| Compound | Symmetry | Case | Theory | Result | experimental value |
|---|---|---|---|---|---|
| Li2SrSnSe4 | I-42m | - | DD-r2SCANH with spin-orbit coupling | DD-r2SCANH minimum direct gap minus fundamental gap 0.00 eV | - |
| tantalum pentoxide | Pmmn, No. 59 | - | DFT-r2SCAN | volume per atom 13.8 Å³ per atom | Ta2O5 (Pmmm): volume = 12.73 Å³/atom (diffraction) |
| BaLaO | P4/nmm, No. 129 | - | DFT-r2SCAN | elongation of the equilibrium crystal habit 1; flatness of the Wulff polyhedron 1.183; percentage area of the main crystallographic form in the equilibrium habit 50 %; area-weighted mean surface energy from the Wulff construction 0.44 J/m2; ΔE<sub>f</sub> (5 nm particle) -1.885 eV atom⁻¹; sphericity of the Wulff shape 0.93 | - |
| As4S5 | P21/m | (111) surface | r2SCAN+rVV10 | surface formation energy 0.19 J/m2 | - |
| NaBa<sub>4</sub>Ga<sub>2</sub>B<sub>8</sub>O<sub>18</sub>Br<sub>3</sub> | P4<sub>2</sub>nm, No. 102 | - | DFT-r2SCAN | density 4.25 g cm⁻³; decomposition energy (negative if stable) -14 meV per atom; cohesive energy 6.01 eV atom⁻¹ | - |
| spinel zinc gallate(100) | - | - | HSE06, as a correction to r2SCAN+rVV10 | HSE06 depth of the valence band maximum below the vacuum level 7.54 eV; electron affinity χ of the lowest-energy surface calculated with HSE06 3.08 eV | - |
| Y3BiS6 | P21/m | - | DFT-r2SCAN | formation energy -1.89 eV atom⁻¹ | - |
| GdSbBr<sub>6</sub> | C2, No. 5 | - | DFT-HSE06 | calculated smallest direct gap 3.84 eV | - |